First-principles data

| Formula | Space group | Case | Theory | Remark | Top optical phonon [cm⁻¹] | experimental value |
|---|---|---|---|---|---|---|
| Ga<sub>3</sub>BN<sub>2</sub>As<sub>2</sub> | Cm, monoclinic | - | r2SCAN | without LO-TO splitting | 811 | - |
| orthorhombic ZrSrO<sub>3</sub> | Pnma, orthorhombic | (001) biaxial strain, ε = +1% | PBEsol | without LO-TO splitting | 764 | - |
| BaHN | Pnma, orthorhombic | - | r2SCAN+D3(BJ) | without LO-TO splitting | 3264 | - |
| B2 CoZr | Pm-3m, cubic | - | MACE-MPA-0 (machine-learned potential) | not the ground state; without LO-TO splitting | 129 | - |
| PtFe | Amm2, orthorhombic | - | PBEsol | without LO-TO splitting | 232 | - |
| cubic ReO<sub>3</sub> | - | at p = 6 GPa | PBEsol | without LO-TO splitting | 759 | - |
| Zr<sub>3</sub>S<sub>4</sub>Te<sub>2</sub> | P-3m1, trigonal | at p = 3 GPa | r2SCAN+rVV10 | without LO-TO splitting | 335 | - |
| ZrSi2-type HfSi<sub>2</sub> | - | at p = 8 GPa | HSE06 | without LO-TO splitting | 477 | - |
| V<sub>2</sub>RuTa<sub>2</sub>N<sub>5</sub> | P3m1, trigonal | - | PET-OMAD-S (machine-learned potential) | without LO-TO splitting | 637 | - |
| SrCa2LiN | P4/mmm | - | PET-OMAD-S (machine-learned potential) | without LO-TO splitting | 258 | - |
| 2H-MoTe2 | P63/mmc | - | rev-vdW-DF2 | without LO-TO splitting | 285 | highest zone-centre phonon 290 cm⁻¹ (micro-Raman) |
| Pd<sub>2</sub>Ti | I4/mmm, tetragonal | uniaxially strained by -1% along [001] | PET-MAD-S 1.6 (machine-learned potential) | without LO-TO splitting | 217 | - |
| chalcopyrite MgGeP<sub>2</sub> | - | +2.4% uniaxial deformation along [001], cell otherwise fixed | r2SCAN+D3(BJ) | without LO-TO splitting | 386 | - |
| B19 PtNb | - | shear strain of +5.4% between the [010] and [001] directions | SG4 | without LO-TO splitting | 217 | - |
| Pb<sub>3</sub>S<sub>2</sub>Se | I4/mmm, tetragonal | - | MACE-MPA-0 (machine-learned potential) | without LO-TO splitting | 187 | - |
| Mg<sub>2</sub>Cd<sub>3</sub>SSe<sub>4</sub> | R3m, rhombohedral | - | PBEsol | without LO-TO splitting | 307 | - |
| HgYNS | R-3m, rhombohedral | - | r2SCAN+D3(BJ) | without LO-TO splitting | 324 | - |
| ZnAuMg | Pm, monoclinic | - | PBEsol | without LO-TO splitting | 283 | - |
| BSeCl | Amm2, orthorhombic | - | LDA | without LO-TO splitting | 989 | - |
| La<sub>4</sub>Se<sub>3</sub>O<sub>4</sub> | Amm2, orthorhombic | (010) biaxial strain, ε = -1.6% | PBEsol | without LO-TO splitting | 484 | - |
| Al<sub>5</sub>Sb<sub>3</sub>As<sub>2</sub> | Cm, monoclinic | (001) biaxial strain, ε = +1.5% | r2SCAN | without LO-TO splitting | 341 | - |
| Cd<sub>3</sub>Mg<sub>2</sub>S<sub>3</sub>Te<sub>2</sub> | R3m, rhombohedral | - | r2SCAN | without LO-TO splitting | 368 | - |
| Bi<sub>2</sub>V<sub>2</sub>ZrSc | I4mm, tetragonal | in the unit cell of ScZrV<sub>2</sub>Sb<sub>2</sub> | r2SCAN | without LO-TO splitting | 292 | - |
| CdCN2 | R-3m | +1% biaxial strain in the (0001) plane | PBEsol | without LO-TO splitting | 2007 | - |